Calculated properties

formula	space group	case	lab value	functional	volume per atom [Å3/atom]
hexagonal Mn2N	P6_3/mmc	biaxial ε∥ = +2.4%, (0001) plane	-	r2SCAN	8.9
Ti2SnN	R3m	-	-	OFR2	14.1
ScCuS2	R-3m	-	ScCuS2 (P3m1): volume 18.40 Å³/atom (diffraction)	PBEsol	21.1
monoclinic PbCdSn2Te4	P2/m	-1.6% uniaxial deformation along [001]	-	PET-OMat-S (machine-learned potential)	32.4
α-Ge3N4	-	-2.4% uniaxial deformation along [11-20]	-	MACE-MPA-0+D3(BJ) (machine-learned potential)	12.5
orthorhombic AsPO4	Cmcm	-	AsPO4 (Pnma): volume 12.71 Å³/atom (diffraction)	HSE06	13.8
Cr3N2	R-3m	-	-	HSE06	8.5
C11b Cr2Al	I4/mmm	biaxial ε∥ = -0.8%, (110) plane	-	TM	12.1
trigonal Ge4SnC3	P3m1	-	-	MACE-MPA-0 (machine-learned potential)	16.2
MgTl2Cl4	C2/m	-	-	r²SCAN+SOC	26.7
L12 Fe3Pt	Pm-3m	+1.2% biaxial strain in the (110) plane	unstrained Fe3Pt (Pm-3m): volume 14.49 Å³/atom (diffraction)	r²SCAN+rVV10	12.9
Li4ZnN2	R-3m	-	-	r2SCAN	10.2